Formula & Symmetry & Case & experiment & Theory & Remark & Result \\
\hline
Ag₅AuY₆ & P2/m & - & - & BEEF-vdW & - & calculated electronic band gap 0.00 eV \\
CaCr2HfO6 & R3 & neutral Ca vacancy, 40-atom cell & - & r2SCAN meta-GGA & - & mean outward displacement of first-shell atoms from the defect site 0.095 angstrom; displacement d_max of the most displaced host atom 0.148 angstrom \\
Ga₅CoEr & P4/mmm & V_Ga× (12-fold site), supercell size: 28 atoms & - & HSE06 hybrid DFT & - & electronic DOS in a window of about ±0.4 eV centered on the Fermi energy 0.251 states/eV per atom; degree of spin polarisation around EF -13.71 %; total spin moment ms of the cell 14.72 μB; highest spin magnetic moment among all atomic sites 3.021 μB \\
Zn₅ScMg₄ & P4/mmm & (110) slab, 9.2 Å thick film & - & HSE06 hybrid DFT & - & calculated electronic band gap 0.00 eV \\
Ga₅In₃Se₄S₄ & Pm & - & - & r2SCAN meta-GGA & doubtful: it includes the strain energy of another functional's geometry & heat of formation -0.71 eV/atom \\
Cs₃H₂F & Immm & - & - & DFT (PBEsol) & without LO-TO splitting & highest-frequency Γ mode without LO–TO splitting 614 cm^-1 \\
VTi₂HfO₈ & Cm & v_Ti× (6-fold site), supercell size: 36 atoms & - & DFT (PBEsol) & - & total spin moment ms of the cell 1 μB; highest spin magnetic moment among all atomic sites 0.301 μB \\
BaH₂TeO₂F₄ & Pmn2₁ & (100) slab, 8.2 Å thick film & bulk BaH2TeO2F4 (Pmn21): optical gap 5.9 eV & HISS & - & calculated electronic band gap 7.04 eV \\
AuYBa₂O₆ & Fm3̄m & V_Y×, supercell size: 40 atoms & - & r2SCAN meta-GGA & - & mean outward displacement of first-shell atoms from the defect site 0.044 angstrom; displacement d_max of the most displaced host atom 0.100 angstrom \\
Mn2Ni4Zn3 & C2/m & - & - & HISS & - & electronic DOS in a window of about ±0.2 eV centered on the Fermi energy 0.272 states/eV per atom; degree of spin polarisation around EF -24.56 %; highest spin magnetic moment among all atomic sites 4.097 μB \\
PdRh₅Mn₆ & Cmmm & (010) slab, 19.1 Å thick film & - & r2SCAN meta-GGA & - & electronic DOS in a window of about ±0.2 eV centered on the Fermi energy 0.698 states/eV per atom; degree of spin polarisation around EF 52.05 %; highest spin magnetic moment among all atomic sites 4.250 μB \\
Co2Al5 & P63/mmc & Ni substituting for Co (6-fold site), 1 in 8 & - & DFT (PBEsol) & - & ΔE_sub 0.03 eV \\